Calculated properties

crystal; method; atomic volume [A^3/atom]; experiment
A15 Nb3Os; r²SCAN; 17.0; volume 16.93 Å³/atom (diffraction)